When WTa2CN2 [Amm2] (+1.6% biaxial strain parallel to (100)) is calculated with PBE, the DOS within ~0.2 eV of EF is 0.059 states/eV per atom, the E_strained − E_unstrained is 13.34 meV atom⁻¹ and the half-trace of the in-plane stress tensor (compression negative) is 11.99 GPa.
When In5P4Sb [R3m] (+2% biaxial strain in the (11-20) plane) is calculated with PBEsol, the E_strained − E_unstrained is 6.914 meV atom⁻¹ and the half-trace of the in-plane stress tensor (compression negative) is 2.137 GPa.
When Sn2SSe [Pmc2_1] is calculated with rev-vdW-DF2, the ΔE relative to the Pmn21 configuration is 1.516 meV atom⁻¹.
When AlTlMg2Cl8 [Cmmm] is calculated with PET-MAD-S 1.6 (machine-learned potential), the E_f is -1.73 eV atom⁻¹.
When AlPO4 [I-4] is calculated with PBE, the average volume per atom is 16.3 Å³/atom. Experiment gives AlPO4 (P3121) a volume of 12.89 Å³/atom (diffraction).
We ran PBEsol on Nb2TaHfC4 [C2/m] (-1% biaxial strain parallel to (001)) and found that its DOS within ~0.2 eV of EF is 0.313 states/eV per atom, its E_strained − E_unstrained is 5.429 meV atom⁻¹ and its half-trace of the in-plane stress tensor (compression negative) is -7.208 GPa.
We ran PBEsol on NiCoFeMn [Pmm2] ([100] axis strained by +1.6%, remaining dimensions unchanged) and found that its magnetic moment per atom is 0.00 μB/atom. Measurements on unstrained NiCoFeMn (fcc, Fm-3m) find a saturation moment per atom of 0.19 μB (as-cast, not at 0 K).
When PbGeO2 [Cm] is calculated with LDA, the average volume per atom is 16.1 Å³/atom.